Simulation summary

Ga₄PAs₃ in Cm, #8; HSE03; computed smallest direct gap: 1.177 eV [experiment: Ga4PAs3 (alloy, F-43m): band gap = 1.72 eV (film, photoluminescence)]
GaCu₂BS₄ in I-4, #82; PBE+D3(BJ) (remark: doubtful); electron band mass: 0.25 m_0
AlCu₂Mo in F-43m, #216; SevenNet-0 (machine-learned potential); lowest optical phonon frequency at Γ (imaginary shown as negative): 106.2 1/cm
ZnCdMgO₃ in P3m1, #156, +2% biaxial strain in the (11-20) plane, other dimensions held; DFT-PBEsol; harmonic average of the effective mass of holes over crystal directions: 1.087 m_0; total energy per atom referenced to zero strain: 9.000 meV per atom; average in-plane stress (tensile positive): 6.785 GPa
Ga₂Al₃P₃Sb₂ in R3m, #160; SevenNet-l3i5 (machine-learned potential); mean atomic volume: 24.1 Å³ per atom
ScYN₂ in P-3m1, #164; DFT-r2SCAN; lowest optical phonon frequency at Γ (imaginary shown as negative): 91.02 1/cm
Sn₂Si₃Ge₅ in R3m, #160; RPBE; density of states N(E) averaged over approximately E_F ± 0.2 eV: 0.046 states/eV per atom
SnSe2, sheet, on the lattice of SnS2; DFT-PBE; ionization energy: 5.57 eV